DFT results

* hexagonal BaCd<sub>3</sub>Se<sub>4</sub> (P6<sub>3</sub>/mmc): PBE0 calculated smallest direct gap 2.079 eV
* rhombohedral lead hafnate (R3m): LDA formation energy per atom -2.83 eV atom⁻¹
* LaCuSnS3 (P21/m), -2% biaxial strain in the (001) plane: HSE06 calculated smallest direct gap 2.159 eV
* L12 TaCo<sub>3</sub> (Pm-3m): r2SCAN minimum optical phonon frequency ω<sub>min</sub> at the Γ point (imaginary modes negative) 176.9 1/cm
* tetragonal Nd<sub>2</sub>PSb (P4/mmm): PBEsol (remark: not the ground state) average v<sub>F</sub> 0.481 10⁵ m/s, spin polarisation in the vicinity of the Fermi level 93.28 %, largest on-site spin moment 3.083 Bohr magnetons
* orthorhombic Ba<sub>5</sub>P<sub>4</sub> (Cmce): MS-PBEl volume per atom 33.4 Å³ per atom; vs experiment: Ba5P4 (Pnma): volume 32.10 Å³/atom (diffraction)
* infinite-layer SrCuO2 (P4/mmm), -0.8% biaxial strain in the (001) plane: HSE06 calculated VBM–CBM gap 0.00 eV; vs experiment: unstrained SrCuO2 (phase not stated): optical gap 1.8 eV (charge-transfer gap)
* trigonal MoGe<sub>2</sub>C<sub>3</sub> (P3m1): PET-OMat-S (machine-learned potential) incompressibility 176 GPa